{"formula": "orthorhombic Al4 Co6 Ta1 Ti1", "sg": "Pmm2", "case": "-1.5% biaxial strain in the (001) plane", "xc": "PBE", "net spin moment [μB/atom]": 0.25}
{"formula": "monoclinic Fe1 Li2 Mn1 O4", "sg": "P2", "xc": "PBEsol", "net spin moment [μB/atom]": 0.00}
{"formula": "hexagonal Co3 Ir1", "sg": "P-6m2", "xc": "SCAN", "net spin moment [μB/atom]": 1.44}
{"formula": "hexagonal Au1 Ce1 Sn1", "sg": "P6_3mc", "case": "-1% uniaxial strain along [0001]", "xc": "PBEsol", "net spin moment [μB/atom]": 0.33}
{"formula": "orthorhombic Cr1 Na2 O2", "sg": "Immm", "xc": "PBE", "net spin moment [μB/atom]": 0.66}
{"formula": "tetragonal Au1 Mn1 Sb1", "sg": "I-4m2", "xc": "AM05", "net spin moment [μB/atom]": 0.00}
{"formula": "Pb2TiMnO6", "sg": "P4/mmm", "xc": "PBE+rVV10L", "net spin moment [μB/atom]": 0.30}
{"formula": "CrRhGe", "sg": "Ima2", "xc": "PBE", "net spin moment [μB/atom]": 0.00}
{"formula": "tetragonal Mn1 Na2 Ni1 O4", "sg": "I-4m2", "case": "-2.4% biaxial strain in the (100) plane", "xc": "PBEsol", "net spin moment [μB/atom]": 0.42}
{"formula": "orthorhombic nickel tungstate", "sg": "Cmmm", "case": "spins alternating (110) planes", "xc": "LDA", "net spin moment [μB/atom]": 0.00}
{"formula": "monoclinic Co5 Sn4 Zr18", "sg": "Pm", "xc": "PBE", "net spin moment [μB/atom]": 0.00}
{"formula": "tetragonal Fe1 Ni1 Pt2", "sg": "P4/mmm", "case": "+2.4% uniaxial strain along [001], other dimensions held", "xc": "PBE", "net spin moment [μB/atom]": 1.07}
{"formula": "D03 triiron silicide", "case": "at 5 GPa", "experimental value": "Fe3Si (Fm-3m) at ambient pressure: saturation moment per atom 1.2 μB (saturation magnetization)", "xc": "PBE", "net spin moment [μB/atom]": 1.23}
{"formula": "tetragonal Al2 Co1 Rh1", "sg": "P4/mmm", "case": "at 12 GPa", "xc": "PBE", "net spin moment [μB/atom]": 0.03}
{"formula": "trigonal manganese chloride", "sg": "P-3m1", "xc": "r²SCAN+rVV10", "remark": "not the ground state", "net spin moment [μB/atom]": 1.67}
{"formula": "tetragonal H5 Mn4", "sg": "P-42m", "xc": "PBE", "net spin moment [μB/atom]": 1.31}